Computed values

## antifluorite Mg2Sn (Fm-3m)
DFT (PBE) results
remark: doubtful
electronic density of states near the Fermi level (within about 0.2 eV): 0.088 states/eV per atom

## HfN<sub>3</sub>Nb<sub>2</sub> (I4/mmm)
optB88-vdW results
remark: doubtful
electronic density of states near the Fermi level (within about 0.2 eV): 0.409 states/eV per atom

## SrPd2Ge2 (I4/mmm)
DFT (PBEsol) results
electronic density of states near the Fermi level (within about 0.2 eV): 0.557 states/eV per atom
isotropic shear modulus μ (Hill approximation): 33.99 GPa
Young's modulus (Voigt–Reuss–Hill average): 90.11 GPa
elastic tensor component C<sub>11</sub>: 143.9 GPa
elastic tensor component C<sub>12</sub>: 40.33 GPa
elastic tensor component C<sub>13</sub>: 71.32 GPa

## Pt<sub>2</sub>Si (I4/mmm)
r2SCAN meta-GGA results
electronic density of states near the Fermi level (within about 0.2 eV): 0.236 states/eV per atom
average v<sub>F</sub>: 11.19 10⁵ m/s
Drude ħω_p (rms average over x, y and z): 7.411 eV
unscreened plasma energy in the basal plane: 6.200 eV
c-axis Drude plasma frequency: 9.374 eV
mean ρ<sub>0</sub> × λ over crystal directions: 10.87 10⁻¹⁶ Ω m²

## fluorite-type AuIn<sub>2</sub>, -1% axial strain in the [110] direction
DFT (PBE) results
electronic density of states near the Fermi level (within about 0.2 eV): 0.347 states/eV per atom
average v<sub>F</sub>: 11.37 10⁵ m/s
E(ε) − E(0): 0.334 meV/atom
longitudinal stress in uniaxial tension (+) or compression (−): -0.479 GPa

## WCo2Ag (P4/mmm)
DFT (PBE) results
electronic density of states near the Fermi level (within about 0.2 eV): 1.307 states/eV per atom
average v<sub>F</sub>: 2.111 10⁵ m/s

## Mo, shear strain of +1.5% between the [001] and [110] directions
WC results
electronic density of states near the Fermi level (within about 0.2 eV): 0.625 states/eV per atom
average v<sub>F</sub>: 7.918 10⁵ m/s
Drude ħω_p (rms average over x, y and z): 8.755 eV
mean ρ<sub>0</sub> × λ over crystal directions: 5.936 10⁻¹⁶ Ω m²
shear stress τ: 1.714 GPa
observed: Mo (Im-3m): product of resistivity and mean free path = 7.7 10⁻¹⁶ Ω m² (film, 295 K, by Fuchs' model, Fuchs-Sondheimer fit of resistivity against thickness); unstrained Mo (Im-3m): plasma energy = 7.5 eV

## AlCNW (P3m1)
r2SCAN meta-GGA results
electronic density of states near the Fermi level (within about 0.2 eV): 0.228 states/eV per atom
average v<sub>F</sub>: 4.105 10⁵ m/s
Drude ħω_p (rms average over x, y and z): 3.008 eV
unscreened plasma energy in the basal plane: 3.039 eV
c-axis Drude plasma frequency: 2.946 eV
mean ρ<sub>0</sub> × λ over crystal directions: 24.30 10⁻¹⁶ Ω m²

## CoRuSi<sub>2</sub> (P4/mmm)
r2SCAN meta-GGA results
electronic density of states near the Fermi level (within about 0.2 eV): 0.420 states/eV per atom
average v<sub>F</sub>: 4.063 10⁵ m/s

## HfRh3 (Pm-3m), -2.4% biaxial strain in the (001) plane
DFT (PBE) results
electronic density of states near the Fermi level (within about 0.2 eV): 0.858 states/eV per atom
average v<sub>F</sub>: 4.449 10⁵ m/s

## NiAs-type CuSn
PW91 results
electronic density of states near the Fermi level (within about 0.2 eV): 0.343 states/eV per atom
average v<sub>F</sub>: 11.48 10⁵ m/s

## In<sub>3</sub>Lu (Pm-3m)
SCAN results
electronic density of states near the Fermi level (within about 0.2 eV): 0.397 states/eV per atom

## Ag (Fm-3m), -3% biaxial strain in the (001) plane
SCC-DFTB (tight binding) results
electronic density of states near the Fermi level (within about 0.2 eV): 0.336 states/eV per atom
average v<sub>F</sub>: 11.69 10⁵ m/s
E(ε) − E(0): 2.700 meV/atom
average in-plane stress (tensile positive): -1.302 GPa

## B2 CoAl (Pm-3m), +2.25% biaxial strain in the (111) plane
DFT (PBEsol) results
electronic density of states near the Fermi level (within about 0.2 eV): 0.452 states/eV per atom
average v<sub>F</sub>: 3.061 10⁵ m/s
Drude ħω_p (rms average over x, y and z): 3.993 eV
unscreened plasma energy in the basal plane: 3.982 eV
c-axis Drude plasma frequency: 4.016 eV
mean ρ<sub>0</sub> × λ over crystal directions: 16.92 10⁻¹⁶ Ω m²

## Ge, under 0.5 GPa
DFT-LDA results
remark: doubtful
electronic density of states near the Fermi level (within about 0.2 eV): 0.021 states/eV per atom

## CoCuGa<sub>2</sub> (Fm-3m)
DFT (PBE) results
electronic density of states near the Fermi level (within about 0.2 eV): 0.519 states/eV per atom
average v<sub>F</sub>: 5.724 10⁵ m/s

## As<sub>2</sub>CaNi<sub>2</sub> (I4/mmm)
DFT (PBEsol) results
electronic density of states near the Fermi level (within about 0.2 eV): 0.485 states/eV per atom
isotropic shear modulus μ (Hill approximation): 44.78 GPa
Young's modulus (Voigt–Reuss–Hill average): 116.8 GPa
elastic tensor component C<sub>11</sub>: 184.8 GPa
elastic tensor component C<sub>12</sub>: 38.35 GPa
elastic tensor component C<sub>13</sub>: 72.40 GPa

## AgAl<sub>2</sub>La (P4/nmm)
DFT (PBEsol) results
electronic density of states near the Fermi level (within about 0.2 eV): 0.437 states/eV per atom

## Cu, (001)-plane biaxial strain: -2.4%, cell clamped out of plane
r2SCAN meta-GGA results
electronic density of states near the Fermi level (within about 0.2 eV): 0.277 states/eV per atom
average v<sub>F</sub>: 11.54 10⁵ m/s
Drude ħω_p (rms average over x, y and z): 9.487 eV
unscreened plasma energy in the basal plane: 9.481 eV
c-axis Drude plasma frequency: 9.499 eV
mean ρ<sub>0</sub> × λ over crystal directions: 6.350 10⁻¹⁶ Ω m²
observed: unstrained Cu (Fm-3m): plasma energy = 8.8 eV (Drude fit to optical data), plasma energy = 9.04 eV (unscreened Drude value), plasma energy = 9 eV (approximate, Drude plasma energy)

## AlMo<sub>3</sub> (Pm-3m)
DFT (PBE) results
electronic density of states near the Fermi level (within about 0.2 eV): 0.802 states/eV per atom
average v<sub>F</sub>: 4.386 10⁵ m/s
elastic tensor component C<sub>11</sub>: 193.6 GPa
elastic tensor component C<sub>12</sub>: 222.9 GPa
elastic tensor component C<sub>44</sub>: 78.27 GPa

## LaMg (Pm-3m), lattice parameters set to LaZn values
r2SCAN meta-GGA results
electronic density of states near the Fermi level (within about 0.2 eV): 0.833 states/eV per atom
average v<sub>F</sub>: 4.608 10⁵ m/s
Drude ħω_p (rms average over x, y and z): 4.692 eV
mean ρ<sub>0</sub> × λ over crystal directions: 12.13 10⁻¹⁶ Ω m²

## CuGa<sub>2</sub>Ir (P4/mmm)
DFT (PBE) results
electronic density of states near the Fermi level (within about 0.2 eV): 0.369 states/eV per atom
average v<sub>F</sub>: 4.448 10⁵ m/s

## alpha-Ti, under 3 GPa
r2SCAN meta-GGA results
electronic density of states near the Fermi level (within about 0.2 eV): 0.880 states/eV per atom
Drude ħω_p (rms average over x, y and z): 3.983 eV
unscreened plasma energy in the basal plane: 3.915 eV
c-axis Drude plasma frequency: 4.116 eV
mean ρ<sub>0</sub> × λ over crystal directions: 11.89 10⁻¹⁶ Ω m²
ρλ perpendicular to the c-axis: 12.92 10⁻¹⁶ Ω m²
observed: Ti (P63/mmc) at ambient pressure: plasma energy = 2.52 eV (Drude fit by eye to infrared optical constants)

## rock-salt CTa (Fm-3m), uniaxial strain ∥ [001]: +3.6%, transverse dimensions constant
DFT (PBEsol) results
electronic density of states near the Fermi level (within about 0.2 eV): 0.325 states/eV per atom
average v<sub>F</sub>: 9.331 10⁵ m/s
Drude ħω_p (rms average over x, y and z): 8.075 eV
unscreened plasma energy in the basal plane: 8.152 eV
c-axis Drude plasma frequency: 7.921 eV
mean ρ<sub>0</sub> × λ over crystal directions: 7.146 10⁻¹⁶ Ω m²
observed: unstrained CTa (Fm-3m): plasma energy = 7.9 eV (fit to optical phase data)